Computed values

In experiments on Sr2ZnWO6 (Fm-3m), the volume is 12.59 Å³/atom (diffraction). Calculations on cubic double perovskite Sr₂ZnWO₆ with GGA-PBEsol yield a volume per atom of 13 Å3/atom.